At the GFN1-xTB (tight binding) level, Si3C in #156 (biaxial ε∥ = +0.8%, (0001) plane) shows an average volume per atom of 16.6 Å³ per atom.
According to PET-OMat-S (machine-learned potential), ZrSiO4 (zirconium orthosilicate) in #216 has a lowest ω_opt(Γ) (< 0 if imaginary) of 50.46 cm^-1.
At the PBEsol level, L10 FePd in P4/mmm shows a net spin moment of 1.61 Bohr magnetons per atom. In experiments on FePd (alloy, Fm-3m), the saturation moment per atom is 1.685 μB (magnetic induction).
According to PBE, α-germanium(IV) nitride (+2% [0001] uniaxial strain, lateral dimensions fixed) has a calculated energy gap of 1.85 eV.
According to MACE-MPA-0 (machine-learned potential), ordered NbAs0.5P0.5 in #44 has a lowest ω_opt(Γ) (< 0 if imaginary) of 125.4 cm^-1.
At the PET-OMAD-S (machine-learned potential) level, TaVN2 in P-6 shows an average volume per atom of 10.2 Å³ per atom.
According to LDA, TiTaGe2 in #38 has an average volume per atom of 15.9 Å³ per atom.
According to TPSS, CoPdGeSi in #31 has an electronic DOS in a window of about ±0.2 eV centered on the Fermi energy of 0.329 states/eV per atom.
At the r2SCAN level, Ta2S5 in #139 (at 3 gigapascals) shows an electronic DOS in a window of about ±0.2 eV centered on the Fermi energy of 0.387 states/eV per atom and an enthalpy with the Cmmm phase taken as zero of 305.0 meV atom⁻¹.
According to r2SCAN, an isolated sheet of SnSTe has an electronic DOS in a window of about ±0.2 eV centered on the Fermi energy of 0.257 states/eV per atom and an average in-plane Young's modulus of the sheet of 33.79 N/m.
At the rev-vdW-DF2 level, SbBN2 in #59 shows an electronic DOS in a window of about ±0.2 eV centered on the Fermi energy of 0.266 states/eV per atom.
According to PBE+D3(BJ), ZrCl4 (zirconium(IV) chloride) in #13 (sheared by +1.5% between the [010] and [001] axes) has an energy difference ΔE with respect to the unstrained lattice of 0.194 meV atom⁻¹ and a shear stress of 0.153 GPa.
According to vdW-DF-C09, BiRuLa2O6 in R3 (at 5 GPa) has a net spin moment of 0.10 Bohr magnetons per atom.
At the rSCAN level, MoRu2Ni2Al4 in P3m1 shows an electronic DOS in a window of about ±0.2 eV centered on the Fermi energy of 0.702 states/eV per atom.
According to PET-OMat-S (machine-learned potential), HfTiV2O8 in #8 (biaxial ε∥ = +2.4%, (010) plane) has an energy difference ΔE with respect to the unstrained lattice of 12.74 meV atom⁻¹ and a ⟨σ∥⟩ (tension positive) of 6.410 GPa.
At the HSE06 level, ZrSnS4 in #74 shows a calculated min. direct gap of 1.095 eV.
At the PET-OMat-S+D3(BJ) (machine-learned potential) level, KMgP in #129 (biaxial ε∥ = -3%, (110) plane) shows an average volume per atom of 22.8 Å³ per atom.
At the r2SCAN level, ScAl2GaO6 in #146 (sheared by +3.38% between the [1-100] and [0001] axes) shows a mean NN distance of 1.893 Å, a distance from aluminum to the closest atom in its first coordination shell of 1.851 Å and a maximum first-shell Al–neighbour separation r_max of 2.008 Å.
According to PBE, Ga2Al3P2As3 in #8 (biaxial ε∥ = +3.6%, (001) plane) has a unit-cell parameter a of 21.48 Å, a cell length b of 4.137 Å, a lattice constant c of 5.466 Å, a density ρ of 3.603 g/cc, a mean NN distance of 2.450 Å and a distance from phosphorus to the closest atom in its first coordination shell of 2.419 Å.
According to PBEsol+D3(BJ), MgB2H8 in #164 (remark: doubtful: it includes the strain energy of another functional's geometry) has a heat of formation of -0.09 eV atom⁻¹.
According to r2SCAN, In4Ga3P6As in #8 (sheared by +1.12% between the [010] and [100] axes) has an energy difference ΔE with respect to the unstrained lattice of 0.479 meV atom⁻¹ and a shear stress of 0.579 GPa.
According to SCAN, InGa2PAs2 in #119 has a hole effective mass (harmonic mean over directions) of 0.109 m₀.
At the r2SCAN level, Ba2Zn3As2O2 in #139 shows a calculated energy gap of 0.60 eV.
At the r2SCAN level, GaSe in I4/mcm (-2.4% uniaxial strain along [110]) shows an average volume per atom of 23.5 Å³ per atom. When unstrained GaSe (P63/mmc) is measured, the volume is 24.24 Å³/atom (diffraction).
According to WC, ordered Pd2Ge0.75Si0.25 in #25 (remark: doubtful: it includes the strain energy of another functional's geometry) has a heat of formation of -0.43 eV atom⁻¹.
According to PET-OMat-S (machine-learned potential), ZrHfCu2 in Pmma has a Voigt–Reuss–Hill shear modulus of 35.14 GPa and a Young's modulus (Voigt–Reuss–Hill average) of 96.06 GPa.
According to PBE, Mn2Co4GeSb in #166 ((0001) plane strained biaxially by -3%, remaining dimensions unchanged) has a calculated energy gap of 0.00 eV.
At the r2SCAN level, Cs3HBr2 in P-6m2 shows an average volume per atom of 43.9 Å³ per atom.
According to GFN1-xTB (tight binding), ordered Ge0.75Si0.25 in #12 (biaxial ε∥ = -1.6%, (100) plane) has an energy difference ΔE with respect to the unstrained lattice of 5.853 meV atom⁻¹ and a ⟨σ∥⟩ (tension positive) of -2.500 GPa.
At the PBEsol level, Cu2O (copper(I) oxide) in #224 (+1.5% uniaxial strain parallel to [111]) shows a calculated min. direct gap of 0.508 eV. As measured, unstrained Cu2O (Pn-3m) has a band gap of 2.17 eV (yellow exciton series).
According to LDA (VWN), tetragonal zinc difluoride (+1.6% uniaxial strain parallel to [100]) has a CBM effective mass of 0.42 m₀.
According to r2SCAN, YScGa4N6 in #8 ((100) plane strained biaxially by +1.6%, remaining dimensions unchanged) has a hole effective mass (harmonic mean over directions) of 1.371 m₀, an energy difference ΔE with respect to the unstrained lattice of 6.971 meV atom⁻¹ and a ⟨σ∥⟩ (tension positive) of 5.530 GPa.